First-principles data

| Formula | Space group | Case | Functional | Remark | Result | measured |
|---|---|---|---|---|---|---|
| CSi2N4 | P21/m, no. 11 | - | PET-OMAD-S (machine-learned potential) | - | θD from elastic constants 986.7 K | - |
| Cs3TaO8 | I-42m, no. 121 | -1.5% equibiaxial strain in (110) | LDA | - | elastic strain energy 1.756 meV per atom; mean in-plane stress (negative in compression) -0.888 GPa | - |
| CSi3 | P-4m2, no. 115 | - | PBE | - | density of electronic states g(E) within roughly 0.2 eV on either side of the Fermi level 0.112 states/eV per atom | - |
| wurtzite GaN | P63mc | -1% biaxial strain in the (0001) plane | PBE | - | effective mass of electrons 0.16 m0 | unstrained GaN (wurtzite, P63mc): electron mass 0.2 m_e |
| Ge5Si7 | P3m1, no. 156 | - | PBE | - | volume per atom 21.8 Å³ per atom | - |
| A15 Ti3Ir | Pm-3n | - | r²SCAN | - | density of electronic states g(E) within roughly 0.2 eV on either side of the Fermi level 1.251 states/eV per atom | - |
| MnP-type nickel monosilicide | - | - | r²SCAN | - | density of electronic states g(E) within roughly 0.2 eV on either side of the Fermi level 0.274 states/eV per atom | - |
| HfTiC2 | P4/mmm | - | PBE | - | density of electronic states g(E) within roughly 0.2 eV on either side of the Fermi level 0.146 states/eV per atom; G_Hill 177.1 GPa; E_VRH 426.1 GPa; elastic modulus C11 469.5 GPa; elastic modulus C12 140.2 GPa; elastic modulus C13 106.0 GPa | - |
| GeSi3O8 | C2/m, no. 12 | -0.75% equibiaxial strain in (100) | LDA | - | effective mass of electrons 0.53 m0 | - |
| AuIn | P4/mmm, no. 123 | +2% [001] uniaxial strain | PBE | without LO-TO splitting | highest Γ-point phonon frequency 81 cm^-1 | - |
| Sr2CoWO6 | I4/m | - | LDA | doubtful | density of electronic states g(E) within roughly 0.2 eV on either side of the Fermi level 0.245 states/eV per atom; spin polarization ratio near the Fermi energy 66.89 % | - |
| ZrV3O8 | P-4m2, no. 115 | - | r²SCAN | doubtful: it includes the strain energy of another functional's geometry | formation energy from the elements -2.84 eV per atom | - |
| CsCl-type iron monoaluminide | - | -1% [001] uniaxial strain | PBEsol | - | density of electronic states g(E) within roughly 0.2 eV on either side of the Fermi level 1.068 states/eV per atom; mean Fermi speed 3.208 10⁵ m/s; spin polarization ratio near the Fermi energy -72.43 %; highest spin magnetic moment among all atomic sites 0.732 Bohr magnetons; elastic strain energy 0.749 meV per atom; σ_uniaxial (tensile > 0) -1.940 GPa | unstrained FeAl (Pm-3m): ordered moment 0 μB (for Fe) |
| CuCo | R-3m | - | PBEsol | - | density 9.374 g/cm^3; average nearest-neighbor distance 2.457 Å; unit-cell edge length a 2.457 Å; unit-cell parameter c 12.45 Å; mean distance between the copper site and the 12 closest atoms 2.485 Å | - |
| PbAl2ZrO6 | P4/mmm, no. 123 | - | TPSS | doubtful: it includes the strain energy of another functional's geometry | formation energy from the elements -2.63 eV per atom | - |
| GeSi5C2 | R3m, no. 160 | -1% equibiaxial strain in (0001) | PBEsol | - | strain along the (0001) plane normal 0.380 % | - |
| GaNbS4 | P2/m, no. 10 | - | LDA | - | theoretical E_gap 0.00 eV | - |
| Pb3Cd2Se5 | C2/m, no. 12 | - | HSE06@PBE | - | theoretical minimum direct band gap 1.583 eV | - |
| TiTa2W2C5 | Imm2, no. 44 | - | PBEsol | - | formation energy from the elements -0.42 eV per atom | - |
| IrPt3Ge2Si2 | Pm, no. 6 | +3% equibiaxial strain in (001), other strain components zero | PBE | - | average nearest-neighbor distance 2.467 Å; minimum distance from Pt to its nearest neighbors 2.403 Å; largest Pt–ligand distance in the first coordination shell 3.259 Å | - |
| In2PAs | P-4m2, no. 115 | +2.4% equibiaxial strain in (001) | PET-MAD-S 1.6+D3(BJ) (machine-learned potential) | - | lowest zone-centre optic mode frequency (negative when imaginary) 63.51 cm^-1 | - |
| TaMoS2Se2 | P3m1, no. 156 | - | PBE+D3(BJ) | - | volume per atom 19.2 Å³ per atom | - |
| Cs2ZnSeSO6 | R-3m | +1% biaxial strain in the (0001) plane | PBEsol | - | unit-cell edge length a 5.577 Å; unit-cell parameter c 41.48 Å; density 4.799 g/cm^3; average nearest-neighbor distance 1.957 Å; minimum distance from Cs to its nearest neighbors 3.103 Å; largest Cs–ligand distance in the first coordination shell 3.777 Å | - |
| BaCl2 | Pnma | - | PBEsol+D3(BJ) | doubtful | harmonic average of the effective mass of holes over crystal directions 1.244 m0 | - |
| TiRuAl2 | Fm-3m, no. 225 | external pressure of 4.5 GPa | PBE | doubtful | net spin moment 0.11 μB per atom | - |
| zinc-blende boron monophosphide | - | - | HSE06 | - | theoretical minimum direct band gap 4.368 eV | BP (F-43m): smallest direct gap 4.25 eV (film, photo- and electroreflectance) |
| Cd2SeS | - | sheet | rev-vdW-DF2 | - | electron affinity 4.83 eV | - |
| NaCrSi2O6 | C2/c, no. 15 | - | r²SCAN | - | theoretical E_CBM − E_VBM over the mesh k-points only (may exceed the true Eg, taken as 0 if below 0.1 eV) 2.61 eV | - |
| Ba2ZrSnO6 | Fm-3m, no. 225 | - | PBE | - | effective mass of electrons 0.46 m0 | - |
| Lu4ZrO4Se4 | C2/m, no. 12 | - | MACE-MPA-0 (machine-learned potential) | - | lowest zone-centre optic mode frequency (negative when imaginary) 46.52 cm^-1 | - |
| wurtzite CdS | P63mc | +0.8% biaxial strain in the (0001) plane | PBE | without LO-TO splitting | highest Γ-point phonon frequency 278 cm^-1 | CdS (F-43m): highest zone-centre phonon 246 cm⁻¹ (film, 4.1 nm, 100 K, in situ resonant Raman) |
| Sn4S3Se5 | Cm, no. 8 | - | rev-vdW-DF2 | - | theoretical E_gap 0.58 eV | - |